{"compound": "half-Heusler ErPtBi", "system": "-2% biaxial strain in the (001) plane", "method": "CHGNet 0.3.0 (machine-learned potential)", "average volume per atom [Å^3/atom]": 25.0}
{"compound": "BeHgZnS3", "space_group": "P3m1", "method": "DFT-PBEsol", "average volume per atom [Å^3/atom]": 19.3}
{"compound": "VIrGa", "space_group": "P-62m", "method": "DFT-HSE06", "average volume per atom [Å^3/atom]": 13.8}
{"compound": "MoIr2Zn", "space_group": "P4/mmm", "method": "PET-OMat-S (machine-learned potential)", "average volume per atom [Å^3/atom]": 14.6}
{"compound": "ordered Mg0.75Zn0.25O", "space_group": "R-3m", "system": "-0.8% uniaxial strain along [1-100]", "method": "rigid-ion Morse (force field)", "average volume per atom [Å^3/atom]": 9.4}
{"compound": "La2RuCuZn4", "space_group": "Amm2", "method": "DFT-PBEsol", "average volume per atom [Å^3/atom]": 18.7}
{"compound": "CaLaRhNi", "space_group": "Amm2", "method": "sX-LDA", "average volume per atom [Å^3/atom]": 21.5}
{"compound": "Au3AlGa2O6", "space_group": "C2/m", "method": "MS-PBEl", "average volume per atom [Å^3/atom]": 11.9}
{"compound": "WNi3Ga2", "space_group": "P4/mmm", "method": "SevenNet-0 (machine-learned potential)", "remark": "doubtful: it relaxed to a cell whose proportions differ from the given one's by over 8%", "average volume per atom [Å^3/atom]": 12.6}
{"compound": "α-osmium tetraphosphide", "method": "PET-OMAD-S (machine-learned potential)", "average volume per atom [Å^3/atom]": 15.3}
{"compound": "AgZnAsO4", "space_group": "I-4", "method": "DFT-PBEsol", "average volume per atom [Å^3/atom]": 14.5}
{"compound": "Na3TaO4", "space_group": "C2/m", "method": "DFT-PBEsol", "average volume per atom [Å^3/atom]": 11.8}
{"compound": "In2Al4P3Sb3", "space_group": "P3m1", "system": "-2% biaxial strain in the (11-20) plane", "method": "BEEF-vdW", "average volume per atom [Å^3/atom]": 26.7}
{"compound": "ordered In0.75Al0.25Bi", "space_group": "R3m", "method": "PET-OMAD-S (machine-learned potential)", "average volume per atom [Å^3/atom]": 36.4}
{"compound": "ZrSc", "space_group": "Pmma", "system": "1 + 1 superlattice", "method": "DFT-HSE06", "average volume per atom [Å^3/atom]": 24.0}
{"compound": "YIn2AlN4", "space_group": "Pm", "method": "DFT-PBEsol", "average volume per atom [Å^3/atom]": 14.5}
{"compound": "TiSiO4", "space_group": "P63mc", "method": "rigid-ion Morse (force field)", "average volume per atom [Å^3/atom]": 20.0}
{"compound": "Ti3N2", "space_group": "R-3c", "method": "DFT-PBEsol", "average volume per atom [Å^3/atom]": 10.9}
{"compound": "AgAuIn2Se4", "space_group": "I-4", "method": "DFT-r2SCAN", "average volume per atom [Å^3/atom]": 27.9}
{"compound": "YHf2N3", "space_group": "P-3m1", "method": "r2SCAN+D3(BJ)-ATM", "average volume per atom [Å^3/atom]": 12.3}
{"compound": "In6PAs3Sb2", "space_group": "P3m1", "method": "DFT-r2SCAN", "average volume per atom [Å^3/atom]": 30.2}
{"compound": "Nb2TaIr", "space_group": "P42/mmc", "method": "HSEsol", "average volume per atom [Å^3/atom]": 16.6}
{"compound": "Be2CuAlTe4", "space_group": "I-42m", "method": "PET-OMat-S (machine-learned potential)", "average volume per atom [Å^3/atom]": 25.3}
{"compound": "TiHfMoSi6", "space_group": "P2", "method": "DFT-PBEsol", "average volume per atom [Å^3/atom]": 14.2}
{"compound": "Y2Ta2GeSi", "space_group": "P4mm", "method": "DFT-r2SCAN", "average volume per atom [Å^3/atom]": 20.9}
{"compound": "NbRuIrCo", "space_group": "Pmmm", "system": "at 6 GPa", "method": "PET-OMat-S (machine-learned potential)", "average volume per atom [Å^3/atom]": 13.8}
{"compound": "SrNi2Cd", "space_group": "R-3m", "method": "r2SCAN+rVV10", "average volume per atom [Å^3/atom]": 21.0}
{"compound": "Ba2As", "space_group": "I4/mmm", "method": "r2SCAN+SOC", "average volume per atom [Å^3/atom]": 38.1, "expt.": "volume 38.07 Å³/atom (diffraction)"}
{"compound": "SnSb2Te4", "space_group": "R-3m", "system": "-1.5% uniaxial strain along [1-100]", "method": "r2SCAN+rVV10", "average volume per atom [Å^3/atom]": 32.5, "expt.": "unstrained SnSb2Te4 (R-3m): volume 31.94 Å³/atom (diffraction)"}
{"compound": "Fr2CuAgO4", "space_group": "Amm2", "method": "DFT-r2SCAN", "average volume per atom [Å^3/atom]": 24.3}
{"compound": "KHBr2", "space_group": "C2/c", "method": "DFT-r2SCAN", "average volume per atom [Å^3/atom]": 31.4}
{"compound": "zinc-blende tin carbide", "method": "GAM", "average volume per atom [Å^3/atom]": 16.6}